With GGA-PBEsol, we obtain for cristobalite-type GeO2 (001) [P41212] (7.2 Å thick layer) a specific surface energy of 1.54 J/m^2. Calculations on LuGa3 [Pm-3m] with RPBE (remark: doubtful: the k-mesh, or the interpolation on it, may be too coarse) yield a DOS near EF (about ±0.4 eV) of 0.347 states/eV per atom. Calculations on NaLiCrO4 [Cmcm] with PET-OMAD-S (machine-learned potential) yield an average volume per atom of 12.5 Å³ per atom. With r²SCAN, we obtain for Pb5S4Se (100) [C2/m] (18.5 Å thick layer) a specific surface energy of 0.41 J/m^2. Calculations on a free-standing 2D crystal of SnSTe with GGA-PBEsol yield a unit-cell edge length a of 3.813 Å, a mean nearest-neighbour distance of 2.713 Å, a thickness between the outermost atoms of 3.310 Å and a mean nearest-neighbour (NN) distance of tellurium for a coordination number of 3 of 2.904 Å. With HSE06@PBE, we obtain for MgBe2As2 [P-3m1] a calculated electronic band gap of 0.98 eV. With PET-OMat-S+D3(BJ) (machine-learned potential), we obtain for Ga2AlAsSb2 [Imm2] a B0 of 56 GPa. With PET-OMAD-S (machine-learned potential), we obtain for ZnCdSe2 [P-4m2] an average volume per atom of 25.1 Å³ per atom. With GGA-PBE, we obtain for a neutral Si vacancy (V_Si) (site 1 of 2) in GeSi2N4 [Cc] (relative to the pure elements, supercell of 28 atoms) an E_f of 9.72 eV. With GGA-PBEsol, we obtain for Ba2Pb2Hf2ZrTiO12 [Fmmm] a hole conductivity effective mass (directional harmonic mean) of 0.548 m_e. Calculations on SnGeSi2O8 [P1] with mBJ yield an electron band mass of 1.00 m_e. Calculations on high tridymite (SiO2) with GGA-PBEsol yield an average volume per atom of 17.4 Å³ per atom. Experimentally, it has a volume of 15.23 Å³/atom (diffraction). Calculations on BPS4 (100) [I-4] (5.3 Å thick layer) with GGA-PBEsol yield a VBM depth below vacuum of 5.89 eV. With PBE+D3(BJ), we obtain for S-site Cl (Cl_S) (site 3 of 3) in Mo2S3Se [P3m1] (sublattice concentration 1/12) an energy of substitution of 1.23 eV. With r²SCAN, we obtain for a sheet of HfSnS2Se2 (remark: doubtful) a DOS near EF (about ±0.4 eV) of 0.083 states/eV per atom. With DFT-LDA, we obtain for the (010) surface of ZrTiSi2 [P21/m] (5.5 Å film) a specific surface energy of 2.17 J/m^2. Calculations on a neutral P vacancy (V_P) in GaP (32-atom host supercell, Ga-rich regime) with PBE+D3(BJ) (remark: doubtful: it includes the strain energy of another functional's geometry) yield an E_f of 2.78 eV. Calculations on Ge-site Ga (Ga_Ge) in Sn2GeSi [R-3m] (dopant: Ga, 25%) with GGA-PBEsol yield a unit-cell edge length a of 4.230 Å, a unit-cell parameter c of 42.77 Å, an average nearest-neighbor distance at the 4-coordinate dopant site of 2.616 Å and a change in cell volume per atom of -0.433 %. With vdW-DF-C09, we obtain for TaWS4 [P-6m2] a DOS near EF (about ±0.4 eV) of 0.329 states/eV per atom. With r2SCAN+rVV10, we obtain for a free-standing 2D crystal of rhombohedral graphite (C) (number of layers: 3) (remark: doubtful) a work function Φ of 4.36 eV. Experiment gives C (graphene, P63/mmc) a work function of 4.6 eV (monolayer). Calculations on Mg substituting for Mn (site 1 of 2) in TaMn2 [P63/mmc] (1 in 24) with GGA-PBEsol yield a unit-cell edge length a of 4.760 Å, a unit-cell parameter c of 7.858 Å, an average nearest-neighbor distance at the 6-coordinate dopant site of 2.497 Å and a change in cell volume per atom of 1.414 %. Calculations on MnS (001) [Fm-3m] (12.4 Å thick layer) with GGA-PBEsol (remark: not the ground state) yield a work function Φ of 4.04 eV. With r2SCAN+D3(BJ), we obtain for a free-standing 2D crystal of O1-CoO2 (number of layers: 2) a mean nearest-neighbour distance of 1.857 Å, a thickness between the outermost atoms of 6.210 Å and a mean interlayer d-spacing of 4.341 Å. With r²SCAN, we obtain for a free-standing 2D crystal of CdGeBr2Cl4 (remark: doubtful) a hole conductivity effective mass (directional harmonic mean) of 6.063 m_e.